First-principles data

[PBEsol] rhombohedral lithium hexafluorobismuthate (R3̄, No. 148): cell volume per atom = 13.6 Å3/atom [lab value: volume 13.55 Å³/atom (diffraction)]
[optB86b-vdW] beta-silicon carbide: cell volume per atom = 10.5 Å3/atom [lab value: volume 10.35 Å³/atom (diffraction)]
[PBEsol] Si2Al3 (Immm): cell volume per atom = 15.2 Å3/atom
[SevenNet-l3i5 (machine-learned potential)] Pb3ZrTi2O9 (P4mm): cell volume per atom = 14.5 Å3/atom
[PET-OMat-S (machine-learned potential)] monoclinic TiTaAl₂ (P2/m, No. 10): cell volume per atom = 17.0 Å3/atom
[PET-MAD-S 1.6+D3(BJ) (machine-learned potential)] CsCl-type cesium iodide (Pm3̄m, No. 221): cell volume per atom = 47.2 Å3/atom [lab value: volume 47.62 Å³/atom (diffraction)]
[GFN1-xTB (tight binding)] monoclinic Co₂PtNiSi₄ (Pm, No. 6), under biaxial strain of -1% in the (001) plane (remark: doubtful: it relaxed to a cell whose proportions differ from the given one's by over 8%): cell volume per atom = 13.6 Å3/atom
[PBE] La7Mn2Al (P4/mbm): cell volume per atom = 30.6 Å3/atom
[PBE] tetragonal Sr₂ZrTiO₆ (I4/m, No. 87): cell volume per atom = 13.3 Å3/atom
[PET-MAD-S 1.6 (machine-learned potential)] Sn3Ge4Si3 (Cm), +2% biaxial strain in the (11-20) plane: cell volume per atom = 26.2 Å3/atom
[PW91] tetragonal WO₂Br (P4/mmm, No. 123): cell volume per atom = 19.1 Å3/atom
[r2SCAN] Ta₃AlC₂ MAX phase: cell volume per atom = 13.2 Å3/atom [lab value: volume 13.32 Å³/atom (293 K, diffraction)]
[r2SCAN] trigonal KAgBr₂ (P3̄m1, No. 164), P = 1 GPa: cell volume per atom = 28.4 Å3/atom
[PBEsol] tetragonal Cs₂RbI₃ (I4/mmm, No. 139): cell volume per atom = 53.6 Å3/atom
[Stillinger-Weber (force field)] HgZnSe2 (P3m1): cell volume per atom = 25.3 Å3/atom
[SCAN] cubic HgS₂ (Pa3̄, No. 205): cell volume per atom = 22.2 Å3/atom
[PBEsol] hexagonal CoPd (P6̄m2, No. 187), ε_[0001] = -1.5%, uniaxial: cell volume per atom = 12.7 Å3/atom
[PBE] orthorhombic ordered Ta₀.₅Nb₀.₅P (Imm2, No. 44), under biaxial strain of -1% in the (001) plane: cell volume per atom = 15.8 Å3/atom
[PBE+U] cubic Eu₃Pd₄Cd₈ (Fm3̄m, No. 225): cell volume per atom = 22.8 Å3/atom
[PBE+D3(BJ)] monoclinic ordered Al₀.₅Ga₀.₅As (Pm, No. 6): cell volume per atom = 23.0 Å3/atom
[r2SCAN] cubic Ba₂TiSnO₆ (Fm3̄m, No. 225): cell volume per atom = 13.4 Å3/atom
[PBE] monoclinic Ni₄Hg₃Sn₃ (P2/m, No. 10), under biaxial strain of +0.75% in the (001) plane: cell volume per atom = 18.6 Å3/atom
[LDA] tetragonal ordered Sn₀.₂₅Ge₀.₁₂₅Si₀.₆₂₅ (P4̄2m, No. 111): cell volume per atom = 22.8 Å3/atom
[optB88-vdW] L10 iron platinum (P4/mmm, No. 123), under biaxial strain of +1.5% in the (001) plane: cell volume per atom = 14.3 Å3/atom [lab value: unstrained FePt (P4/mmm): volume 13.80 Å³/atom (diffraction)]
[PBEsol] tetragonal BaCaTi₂O₆ (P4/mmm, No. 123): cell volume per atom = 11.9 Å3/atom
[SevenNet-l3i5 (machine-learned potential)] tetragonal Pt₄CuAl₁₀ (I4/mmm, No. 139): cell volume per atom = 17.3 Å3/atom
[PBE] hexagonal ScNi₆AsP₃ (P6̄m2, No. 187): cell volume per atom = 12.6 Å3/atom
[PW91] hexagonal YGa₂ (P6/mmm, No. 191): cell volume per atom = 21.2 Å3/atom [lab value: volume 21.10 Å³/atom (diffraction)]
[rev-vdW-DF2] W2Mo2Se3Te5 (P3m1), -0.8% biaxial strain in the (0001) plane: cell volume per atom = 23.2 Å3/atom
[rev-vdW-DF2] monoclinic Pb₂Ge₂Se₃Te (Pm, No. 6): cell volume per atom = 28.6 Å3/atom
[PBE+D4] cubic gallium antimonide, under biaxial strain of +0.8% in the (110) plane: cell volume per atom = 29.3 Å3/atom
[SevenNet-0 (machine-learned potential)] YCd3 (Fm-3m): cell volume per atom = 23.3 Å3/atom [lab value: volume 25.45 Å³/atom (diffraction)]